First-principles data

| crystal | space group | system | functional | remark | result | experimental value |
|---|---|---|---|---|---|---|
| ordered Sn0.5Ge0.5Sb2S4 | - | sheet | HSE03 | - | calculated band gap 0.74 eV | - |
| hcp Ta | P63/mmc | - | GGA-PBEsol | - | lowest optical phonon at the zone centre (negative if imaginary) -66.31 cm⁻¹ | - |
| EuOs4Sb12 | Im-3 | - | GGA-PBE | - | magnetic moment 0.36 μB/atom | saturation moment per atom 0.353 μB (filled skutterudite, single crystal, printed per Eu) |
| B20 NiSi | P2_13, No. 198 | +0.8% biaxial strain in the (001) plane | PET-MAD-S 1.6 (machine-learned potential) | - | volume 11.2 Å³/atom | unstrained NiSi (Pnma): volume 12.10 Å³/atom (diffraction) |
| Ti2CoCu | P4/mmm, No. 123 | +2% uniaxial strain along [100] | revPBE | - | calculated band gap 0.00 eV | - |
| Hf3Ta3BC5 | Cm, No. 8 | -1.6% biaxial strain in the (001) plane | GGA-PBE | - | density of states within about 0.4 eV of the Fermi level 0.264 states/eV per atom | - |
| ordered GaSe0.5S0.5 | - | sheet, +1% uniaxial strain along a shortest lattice vector | PBE+D3(BJ) | - | calculated smallest direct gap 2.195 eV | - |
| LiAgCSe3 | Cc, No. 9 | at 6 GPa | PBE+D3 | - | calculated band gap 0.70 eV | - |
| ordered W0.5Mo0.5Ge0.25Si1.75 | P4mm, No. 99 | - | LAK | - | formation energy -0.24 eV/atom | - |
| Nb3AlN4 | Pm-3m, No. 221 | - | MACE-MPA-0 (machine-learned potential) | without LO-TO splitting | highest zone-center phonon 498 cm-1 | - |
| fcc Ti | - | - | PW91 | - | density of states within about 0.2 eV of the Fermi level 1.731 states/eV per atom; mean Fermi velocity 3.388 10⁵ m/s; shear modulus (Hill average) 34.55 GPa; Young's modulus (Hill average) 93.77 GPa; elastic constant C11 129.9 GPa; elastic constant C12 98.90 GPa | Ti (P63/mmc): Young's modulus 110 GPa (approximate); Ti (phase not stated): shear modulus 44 GPa (298 K, from measured Young's modulus and Poisson's ratio, impulse excitation) |
| EuAl2Si2 | P-3m1, No. 164 | +1.5% uniaxial strain along [0001] | GGA-PBE | - | largest spin moment on one atom 6.509 μB; energy relative to the unstrained cell 1.100 meV/atom; uniaxial stress, positive in tension 1.248 GPa | - |